DFT results

r2SCAN run on NaAlAg2Cl6 (R3), at 6 GPa (remark: doubtful) finished: conduction-band effective mass = 0.39 m_0
r2SCAN+rVV10 run on HfMoVS6 (P312) finished: DOS within ~0.2 eV of E_F = 0.514 states/eV per atom, spin polarization P close to the Fermi level = 97.68 %, largest on-site spin moment = 1.497 Bohr magnetons
PET-OMat-S (machine-learned potential) run on CoPt (Amm2) finished: atomic volume = 13.5 Å³/atom; vs experiment: CoPt (P4/mmm): volume = 13.34 Å³/atom (diffraction)
PET-MAD-S 1.6 (machine-learned potential) run on Ga6AsP5 (C222) finished: lowest optical-branch frequency at the BZ center (negative for an imaginary mode) = 88.22 cm^-1
OFR2 run on TiGaBr6 (R-3) finished: atomic volume = 25.8 Å³/atom
r2SCAN run on Cd5MgSe4Te2 (P3m1) finished: atomic volume = 30.5 Å³/atom
vdW-DF-cx+SOC run on MnB2 (P6/mmm) finished: DOS within ~0.4 eV of E_F = 0.283 states/eV per atom, largest on-site spin moment = 2.139 Bohr magnetons, largest magnitude of the atomic orbital moment μ_L = 0.007 Bohr magnetons; vs experiment: ordered moment = 2.6 μB (for Mn, 77 K)
r2SCAN run on MgBe2Zn3Te6 (P3m1) finished: hole eff. mass (directional harmonic avg.) = 0.358 m_0
r2SCAN run on ScHfP2 (R-3m) finished: atomic volume = 18.2 Å³/atom
PBEsol+DMFT run on HgCr2O4 (I41/amd) finished: max. long-lived d moment (PM state) = 2.933 Bohr magnetons, maximum instantaneous local moment of a d shell = 3.069 Bohr magnetons
rev-vdW-DF2 run on SmSI (R-3m) finished: unit-cell parameter a = 4.580 Å, lattice constant c = 32.10 Å, volumetric mass density = 5.286 g/cm³, mean nearest-neighbour distance = 2.933 Å; vs experiment: a = 4.547, c = 32.63 Å (diffraction), density = 5.27 g/cm³ (rhombohedral, X-ray density)
PBEsol run on RhAg3Cu4 (I4/mmm) finished: volumetric mass density = 10.38 g/cm³, mean nearest-neighbour distance = 2.602 Å, unit-cell parameter a = 4.036 Å, lattice constant c = 13.37 Å, average of the 12 shortest interatomic distances from the Ag site = 2.705 Å
PBEsol run on HfCr6P4 (P-6m2) finished: atomic volume = 12.1 Å³/atom
GW (G₀W₀@PBEsol) run on AgSeO3 (P21/m), on the lattice of AgTeO3 finished: calculated E_g = 1.23 eV
MACE-MPA-0 (machine-learned potential) run on Sr3Mn2O5 (Immm) finished: lowest optical-branch frequency at the BZ center (negative for an imaginary mode) = 15.26 cm^-1
HSEsol run on ZnSc2SnN4 (Pm), on the lattice of ZnGa2SnN4 finished: calculated E_g = 2.36 eV
PET-OMat-S (machine-learned potential) run on BaCa2Cu2Ga2 (R-3m) finished: modulus of rigidity (Hill average) = 15.20 GPa, aggregate Young's modulus Y (VRH) = 39.44 GPa, elastic stiffness constant C11 = 66.04 GPa, elastic stiffness constant C12 = 35.58 GPa, elastic stiffness constant C13 = 18.92 GPa, elastic stiffness constant C33 = 35.98 GPa
rev-vdW-DF2 run on GeBiTe3 (R-3) finished: volumetric mass density = 6.568 g/cm³, mean nearest-neighbour distance = 2.701 Å, unit-cell parameter a = 7.407 Å, lattice constant c = 21.21 Å, average of the 6 shortest interatomic distances from the Bi site = 3.187 Å
HSE06+D3 run on SnS2 (R-3m) finished: atomic volume = 23.7 Å³/atom
PBEsol+DMFT run on CsCl-type RhIn (Pm-3m), +1% uniaxial strain along [111] finished: calculated E_g = 0.00 eV
r2SCAN run on Ta2Mn3Co (R-3m) (remark: doubtful: a missing or small moment may come from starting with too little spin, or none) finished: E_form = 0.02 eV atom⁻¹
TASK run on SnPt2S2Se4 (P3m1), +1.2% uniaxial strain along [1-100] (remark: doubtful: the gap is so narrow that the bands may be crossed or inverted) finished: calculated minimum direct band gap = 1.170 eV
HSE06 run on CdZrN2 (I41/amd), +1% uniaxial strain along [001] finished: atomic volume = 12.9 Å³/atom
r2SCAN run on Si3C4 (C2/m) finished: volumetric mass density = 3.147 g/cm³, mean nearest-neighbour distance = 1.713 Å, unit-cell parameter a = 13.22 Å, length of lattice vector b = 3.015 Å, lattice constant c = 7.598 Å, conventional-cell β = 112.8 degrees